Compound & Symmetry & Case & Method & Remark & Result & expt. \\
\hline
Ba$_2$Ag$_2$HfSe$_4$S & Cm & - & PBEsol & - & average nearest-neighbor distance at the 6-coordinate Hf site 2.649 angstrom & - \\
Ni$_2$CoCuSn$_4$ & P-3m1 & - & PBEsol & - & E$_f$ -0.18 eV per atom & - \\
LaScAl$_2$O$_6$ & P4/mmm & [100]–[001] shear strain: +2.25% & GW (G₀W₀@PBE) & - & theoretical direct gap E$_g$,dir 3.836 eV & - \\
C28H12F4N4O2S2 & P-1 & - & r2SCAN+D3(BJ)-ATM & - & cell volume per atom 11.1 Å³ per atom & volume = 11.58 Å³/atom (298 K, diffraction) \\
MnCo$_2$Al$_3$ & P4/mmm & - & HSE06 & doubtful & cell volume per atom 13.1 Å³ per atom & - \\
BaCaAg$_2$As$_2$ & P-3m1 & under uniaxial strain of +0.75% in the [11-20] direction & HSE06 & - & lattice parameter a 4.559 angstrom; unit-cell parameter c 8.318 angstrom; crystallographic density D$_x$ 5.994 g/cm3; avg. NN distance r$_{NN}$ 2.860 angstrom; smallest first-neighbour distance of arsenic 2.638 angstrom; longest As bond length in the first coordination shell 2.647 angstrom & - \\
CsRbVF2Br4 & I-4m2 & - & WC & doubtful: it includes the strain energy of another functional's geometry & E$_f$ -1.93 eV per atom & - \\
TaTcIrGa & P4$_2$/mmc & - & mBEEF & doubtful: it includes the strain energy of another functional's geometry & E$_f$ -0.54 eV per atom & - \\
Pb$_5$CdSe$_3$Te$_3$ & P3m1 & biaxial ε$_∥$ = -4.5%, (11-20) plane & GLLB-SC & - & CBM effective mass 0.19 m_e & - \\
AuIn$_2$ & Pnma & under biaxial strain of +2% in the (010) plane, other dimensions fixed & PBEsol & - & theoretical E$_g$ 0.00 eV & unstrained AuIn2 (Fm-3m): band gap = 0 eV (a metal, no gap) \\
Ta$_4$Mo$_3$ & C2/m & under biaxial strain of +1% in the (001) plane, other dimensions fixed & PBEsol & - & density of states within about 0.2 eV of the Fermi energy 0.708 states/eV per atom; strain energy E$_s$ 5.249 meV atom⁻¹; half-trace of the in-plane stress tensor (compression negative) 5.204 GPa & - \\
C7H7Cl2CuN7 & P-1 & at 3 GPa & rVV10 & - & cell volume per atom 10.2 Å³ per atom & C7H7Cl2CuN7 (P-1) at ambient pressure: volume = 12.40 Å³/atom (173 K, diffraction) \\
V$_5$Ru$_4$Ir & P4/mmm & - & PET-OMat-S (machine-learned potential) & - & E$_f$ -0.24 eV per atom & - \\
In5AsSb4 & R3m & +3% biaxial strain in the (0001) plane & r2SCAN & - & cell volume per atom 35.3 Å³ per atom & - \\
Mg$_2$As$_2$O$_7$ (magnesium pyroarsenate) & P-1 & - & rSCAN & - & cell volume per atom 11.8 Å³ per atom & Mg2As2O7 (C2/m): volume = 11.77 Å³/atom (diffraction) \\
In$_3$Al$_2$P$_3$As$_2$ & R3m & - & PBEsol & - & m$_h$* (harmonic average over directions) 0.168 m_e & - \\